First-principles data

Al₄FeHgSe₈ (F4̄3m)
functional: PBEsol
lattice parameter a: 10.68 angstrom
crystallographic density D_x: 5.432 g/cm^3
nearest-neighbor distance averaged over all atoms: 2.508 angstrom

Li2CuN (P3m1), +1.5% uniaxial strain along [11-20]
functional: PBEsol
lattice parameter a: 3.625 angstrom
length of lattice vector c: 7.501 angstrom
crystallographic density D_x: 3.523 g/cm^3
nearest-neighbor distance averaged over all atoms: 1.979 angstrom
d_min(Li–first shell): 1.888 angstrom
maximum distance from Li to its first-shell neighbors: 2.494 angstrom

TaCe₃O₆Cl₃ (P6₃/m), +0.8% biaxial strain in the (0001) plane
functional: PBEsol
lattice parameter a: 9.235 angstrom
length of lattice vector c: 5.317 angstrom
crystallographic density D_x: 6.796 g/cm^3
nearest-neighbor distance averaged over all atoms: 2.295 angstrom
d_min(Ce–first shell): 2.317 angstrom
maximum distance from Ce to its first-shell neighbors: 2.593 angstrom
measured: unstrained TaCe3O6Cl3 (P63/m): a = 9.317, c = 5.356 Å (diffraction)

KFeF₃ (potassium iron trifluoride) (P4/mmm), at 1.5 GPa
functional: r2SCAN
lattice parameter a: 4.051 angstrom
length of lattice vector c: 4.096 angstrom
crystallographic density D_x: 3.753 g/cm^3
nearest-neighbor distance averaged over all atoms: 2.198 angstrom
mean bond length between the Fe site and its 6 nearest neighbours: 2.033 angstrom

Li₂SbNbO₆ (R3̄), -2% uniaxial strain along [11-20]
functional: PBEsol
lattice parameter a: 5.131 angstrom
length of lattice vector c: 13.83 angstrom
crystallographic density D_x: 5.187 g/cm^3
nearest-neighbor distance averaged over all atoms: 1.950 angstrom
d_min(Nb–first shell): 1.968 angstrom
maximum distance from Nb to its first-shell neighbors: 1.980 angstrom

ordered W₀.₅Mo₀.₅N (Pmma), +3% uniaxial strain along [010]
functional: r2SCAN
lattice parameter a: 5.693 angstrom
unit-cell parameter b: 2.933 angstrom
length of lattice vector c: 4.894 angstrom
crystallographic density D_x: 12.51 g/cm^3
nearest-neighbor distance averaged over all atoms: 2.178 angstrom
d_min(Mo–first shell): 2.201 angstrom

HgPbS₂ (R3m), at 3 GPa
functional: r2SCAN+D3(BJ)
lattice parameter a: 3.902 angstrom
length of lattice vector c: 20.44 angstrom
crystallographic density D_x: 8.723 g/cm^3
nearest-neighbor distance averaged over all atoms: 2.772 angstrom
d_min(S–first shell): 2.710 angstrom
maximum distance from S to its first-shell neighbors: 2.930 angstrom

Zn₆CN₂Te (Pmn2₁)
functional: PBE
lattice parameter a: 9.973 angstrom
unit-cell parameter b: 6.111 angstrom
length of lattice vector c: 6.471 angstrom
crystallographic density D_x: 4.715 g/cm^3
nearest-neighbor distance averaged over all atoms: 1.979 angstrom
d_min(Zn–first shell): 1.905 angstrom

ordered SnSe₁.₂₅S₀.₇₅ (Cm), +1.5% uniaxial strain along [001]
functional: PBE+D3(BJ)
lattice parameter a: 13.05 angstrom
unit-cell parameter b: 7.542 angstrom
length of lattice vector c: 6.039 angstrom
crystallographic density D_x: 5.398 g/cm^3
nearest-neighbor distance averaged over all atoms: 2.652 angstrom
d_min(S–first shell): 2.603 angstrom

CoAgAs₂O₇ (P2₁)
functional: PBE+U
lattice parameter a: 5.186 angstrom
unit-cell parameter b: 8.730 angstrom
length of lattice vector c: 7.451 angstrom
β (conventional cell): 110.0 °

InCuAg₂ (P3m1)
functional: PBEsol
lattice parameter a: 2.949 angstrom
length of lattice vector c: 27.39 angstrom
crystallographic density D_x: 9.514 g/cm^3
nearest-neighbor distance averaged over all atoms: 2.758 angstrom

ZrAl₄C₄ (P3̄m1), at 12 GPa
functional: r2SCAN
lattice parameter a: 3.278 angstrom
length of lattice vector c: 21.55 angstrom
crystallographic density D_x: 4.095 g/cm^3
nearest-neighbor distance averaged over all atoms: 2.002 angstrom
d_min(Al–first shell): 1.879 angstrom
maximum distance from Al to its first-shell neighbors: 2.134 angstrom
measured: ZrAl4C4 (P-3m1) at ambient pressure: a = 3.325, c = 21.972 Å (X-ray powder diffraction)

Rb₂GeSe₃ (C2/m), -1.5% biaxial strain in the (001) plane
functional: PBEsol
lattice parameter a: 13.72 angstrom
unit-cell parameter b: 6.977 angstrom
length of lattice vector c: 10.00 angstrom
crystallographic density D_x: 4.005 g/cm^3
nearest-neighbor distance averaged over all atoms: 2.691 angstrom
d_min(Ge–first shell): 2.307 angstrom
measured: Rb2GeSe3 (C2/m): a = 13.885, b = 7.133, c = 9.984 Å (X-ray diffraction, on the paper's own axes)

CuNaSe (P4/nmm), +1.6% biaxial strain in the (110) plane
functional: PBE
lattice parameter a: 4.108 angstrom
length of lattice vector c: 7.008 angstrom
crystallographic density D_x: 4.651 g/cm^3
nearest-neighbor distance averaged over all atoms: 2.704 angstrom
d_min(Se–first shell): 2.570 angstrom
maximum distance from Se to its first-shell neighbors: 2.570 angstrom
measured: unstrained CuNaSe (P4/nmm): a = 4.1, c = 6.82 Å (diffraction)

Ga₄CaO₇ (C2/c), -2% biaxial strain in the (001) plane
functional: PBE
lattice parameter a: 13.01 angstrom
unit-cell parameter b: 9.038 angstrom
length of lattice vector c: 5.749 angstrom
crystallographic density D_x: 4.359 g/cm^3
nearest-neighbor distance averaged over all atoms: 1.878 angstrom
d_min(Ca–first shell): 2.276 angstrom

AlTl₃ (P6̄m2)
functional: PBE
lattice parameter a: 3.433 angstrom
length of lattice vector c: 11.00 angstrom
crystallographic density D_x: 9.465 g/cm^3
nearest-neighbor distance averaged over all atoms: 3.206 angstrom
d_min(Tl–first shell): 3.130 angstrom
maximum distance from Tl to its first-shell neighbors: 3.661 angstrom

Cr₆Sr₄SO₁₆ (C2)
functional: PBE+U
lattice parameter a: 13.52 angstrom
unit-cell parameter b: 10.22 angstrom
length of lattice vector c: 9.602 angstrom
β (conventional cell): 134.6 °

MoGeSi (I4mm), +0.8% biaxial strain in the (001) plane
functional: PBEsol
lattice parameter a: 3.272 angstrom
length of lattice vector c: 7.982 angstrom
crystallographic density D_x: 7.644 g/cm^3
nearest-neighbor distance averaged over all atoms: 2.616 angstrom
d_min(Ge–first shell): 2.605 angstrom
maximum distance from Ge to its first-shell neighbors: 2.697 angstrom

AlV (P6̄m2), +4.5% biaxial strain in the (0001) plane
functional: PBEsol
lattice parameter a: 2.855 angstrom
length of lattice vector c: 4.290 angstrom
crystallographic density D_x: 4.274 g/cm^3
nearest-neighbor distance averaged over all atoms: 2.705 angstrom
d_min(Al–first shell): 2.705 angstrom
maximum distance from Al to its first-shell neighbors: 2.855 angstrom

ringwoodite (magnesium orthosilicate)
functional: PBEsol
lattice parameter a: 8.077 angstrom
crystallographic density D_x: 3.547 g/cm^3
nearest-neighbor distance averaged over all atoms: 1.785 angstrom
measured: a = 8.076 Å (γ (spinel), 300 K, X-ray diffraction), density 3.563 g/cm³ (γ (ringwoodite), 298 K)

Cd₂AsBr, atomically thin sheet
functional: PBE
lattice parameter a: 4.510 angstrom
nearest-neighbor distance averaged over all atoms: 2.670 angstrom
distance between the outermost atomic planes: 3.934 angstrom

Cd₄SSeTe₂ (P3m1), +1.5% biaxial strain in the (0001) plane
functional: r2SCAN
lattice parameter a: 4.514 angstrom
length of lattice vector c: 14.32 angstrom
crystallographic density D_x: 5.360 g/cm^3
nearest-neighbor distance averaged over all atoms: 2.690 angstrom
d_min(Se–first shell): 2.666 angstrom
maximum distance from Se to its first-shell neighbors: 2.713 angstrom

W5Mo2C7 (Cm), +1.2% uniaxial strain along [001]
functional: r2SCAN
lattice parameter a: 7.567 angstrom
unit-cell parameter b: 2.904 angstrom
length of lattice vector c: 13.34 angstrom
crystallographic density D_x: 13.54 g/cm^3
nearest-neighbor distance averaged over all atoms: 2.192 angstrom
d_min(C–first shell): 2.189 angstrom

Mo₂MnCuO₈ (P1̄)
functional: PBE+U
lattice parameter a: 6.541 angstrom
unit-cell parameter b: 7.039 angstrom
length of lattice vector c: 7.673 angstrom

W2Co21B6 (Fm-3m)
functional: PBE
lattice parameter a: 10.44 angstrom
measured: a = 10.506 Å (Cr23C6 type (tau))

ReMoS₆ (P4/m)
functional: PBEsol
lattice parameter a: 5.949 angstrom
length of lattice vector c: 4.561 angstrom
crystallographic density D_x: 4.881 g/cm^3
nearest-neighbor distance averaged over all atoms: 2.199 angstrom

Cr₃WLi₂O₈ (Cmc2₁)
functional: PBE+U
lattice parameter a: 5.975 angstrom
unit-cell parameter b: 10.23 angstrom
length of lattice vector c: 9.675 angstrom

Pt₅Ba (P6/mmm), +0.75% biaxial strain in the (0001) plane
functional: r2SCAN
lattice parameter a: 5.625 angstrom
length of lattice vector c: 4.287 angstrom
crystallographic density D_x: 15.73 g/cm^3
nearest-neighbor distance averaged over all atoms: 2.782 angstrom
d_min(Pt–first shell): 2.689 angstrom
maximum distance from Pt to its first-shell neighbors: 2.813 angstrom
measured: unstrained Pt5Ba (CaCu5 type, P6/mmm): density 16.21 g/cm³ (X-ray density, X-ray powder diffraction); unstrained Pt5Ba (P6/mmm): a = 5.51, c = 4.34 Å (quoted from Pearson's handbooks)

AlNi₆Ru (P4/mmm), +1.6% uniaxial strain along [110]
functional: PBE
lattice parameter a: 5.086 angstrom
length of lattice vector c: 3.594 angstrom
crystallographic density D_x: 8.579 g/cm^3
nearest-neighbor distance averaged over all atoms: 2.526 angstrom
d_min(Ni–first shell): 2.523 angstrom
maximum distance from Ni to its first-shell neighbors: 2.564 angstrom

tetragonal Ba-122 (I4/mmm), -1% biaxial strain in the (001) plane
functional: PBE
remark: doubtful
lattice parameter a: 3.923 angstrom
length of lattice vector c: 12.75 angstrom
crystallographic density D_x: 6.748 g/cm^3
nearest-neighbor distance averaged over all atoms: 2.532 angstrom
d_min(Fe–first shell): 2.316 angstrom
maximum distance from Fe to its first-shell neighbors: 2.316 angstrom
measured: unstrained BaFe2As2 (tetragonal, I4/mmm): a = 3.957, c = 12.969 Å (175 K)

MoWSeTe₃ (P3m1), at 2 GPa
functional: rev-vdW-DF2
lattice parameter a: 3.448 angstrom
length of lattice vector c: 13.45 angstrom
crystallographic density D_x: 8.891 g/cm^3
nearest-neighbor distance averaged over all atoms: 2.665 angstrom
d_min(Se–first shell): 2.558 angstrom
maximum distance from Se to its first-shell neighbors: 2.558 angstrom

Ba5Bi3 (P63/mcm), +2% uniaxial strain along [1-100]
functional: PBEsol
lattice parameter a: 10.31 angstrom
length of lattice vector c: 7.723 angstrom
crystallographic density D_x: 6.208 g/cm^3
nearest-neighbor distance averaged over all atoms: 3.543 angstrom
d_min(Bi–first shell): 3.484 angstrom
maximum distance from Bi to its first-shell neighbors: 4.500 angstrom
measured: unstrained Ba5Bi3 (Mn5Si3 type, P63/mcm): a = 10.13, c = 7.79 Å (X-ray diffraction), density 6.31 g/cm³ (X-ray diffraction)